Simulation summary

crystal	symmetry	case	method	remark	result	experimental value
Ru4Si3Ge	R3, No. 146	+2.4% uniaxial strain along [1-100]	r2SCANh	doubtful	calculated Eg (direct) 0.693 eV	-
TiP2O6F2	P-3	-	LDA	-	calculated Eg (direct) 3.245 eV	-
PbReF6	R-3, No. 148	-	vdW-DF	-	maximum atom-resolved spin moment 2.219 μB	-
K2S3	Cmc21, No. 36	+1.6% uniaxial strain along [100]	SevenNet-0+D3(BJ) (machine-learned potential)	-	energy relative to the unstrained structure 0.275 meV atom⁻¹; σ_uniaxial (tensile > 0) 0.174 GPa	-
KGaTe2	I-42d, No. 122	-	PBEsol	doubtful: the cell is unstable against strain in DFT	stiffness matrix element C11 46.57 GPa; stiffness matrix element C12 18.40 GPa; stiffness matrix element C13 14.11 GPa; stiffness matrix element C33 15.97 GPa; stiffness matrix element C44 8.72 GPa	-
V8CrMo	C2/m, No. 12	-	MACE-MPA-0 (machine-learned potential)	-	lowest zone-center optical phonon frequency (negative if imaginary) 155.0 cm^-1	-
AgIn	P6/mmm, No. 191	-	LDA	-	density of states N(E) averaged over approximately EF ± 0.2 eV 0.361 states/eV per atom	-
TbTe	Fm-3m	+2% biaxial strain in the (110) plane	PBEsol	-	cell volume per atom 29.7 Å³/atom	unstrained TbTe (Fm-3m): volume = 28.40 Å³/atom (diffraction)
AuCu3-type YPd3	-	-	LDA	-	cell volume per atom 16.2 Å³/atom	volume = 16.74 Å³/atom (diffraction)
Hf5S2Se6Te2	P3m1, No. 156	+2.4% biaxial strain in the (0001) plane, other dimensions held	r2SCAN+D3(BJ)	-	mean NN distance 2.677 Å; shortest center-to-vertex distance in the Te coordination polyhedron 2.880 Å; largest Te–ligand distance in the first coordination shell 2.890 Å	-
C16H22Br6F2N2Sn	P-1, No. 2	-	rVV10	-	cell volume per atom 12.1 Å³/atom	volume = 12.91 Å³/atom (296 K, diffraction)
C10H24Cu2N4O8	P-1	at 1 GPa	PBEsol+DMFT	not the ground state	calculated Eg 1.81 eV	-
Sc3Rh2Pt	P4/mmm, No. 123	-	r²SCAN	-	compression modulus 150 GPa	-
Sc2Se3	R-3, No. 148	-	HSE06	doubtful: it includes the strain energy of another functional's geometry	enthalpy of formation -1.95 eV atom⁻¹	-
Zr4Mo4SiGe3	Pm	-	r2SCAN+SOC	-	cell volume per atom 17.3 Å³/atom	-
Li2Sc2SiS6	Cc, No. 9	-	PBEsol	-	θD^el 278.2 K	-
BaAl2Zr2O8	P-3, No. 147	-	HSE06	-	calculated Eg (direct) 6.055 eV; hole effective mass (harmonic mean over directions) 4.265 m_0	-
CoPd	P4/mmm, No. 123	-	PET-OMat-S (machine-learned potential)	without LO-TO splitting	maximum zone-center phonon frequency (no LO-TO splitting) 212 cm^-1	-
NaLaSi2O6	P4/mmm	-	PBEsol	-	enthalpy of formation -2.85 eV atom⁻¹	-
MgPb4SSe4	I4/m, No. 87	+1% biaxial strain in the (001) plane	HSE06	-	relative change in the (001) interplanar spacing -0.229 %	-
Ge2Sn3ZnO6	P4mm, No. 99	at 1 GPa	r2SCAN+rVV10	-	hole effective mass (harmonic mean over directions) 1.419 m_0	-
CaPS3	R-3, No. 148	-	HSE06+BSE	-	Eb^exc of the direct-exciton ground state 0.591 eV; refractive index at λ = 589 nm from the Bethe–Salpeter equation 2.394	-
C18H22Al2O4Se2	P-1, No. 2	at 3 GPa	PET-OMat-S+D3(BJ) (machine-learned potential)	-	cell volume per atom 9.1 Å³/atom	C18H22Al2O4Se2 (P-1) at ambient pressure: volume = 11.39 Å³/atom (163 K, diffraction)
TiAuTl2	P4/mmm, No. 123	-	LDA	-	cell volume per atom 19.4 Å³/atom	-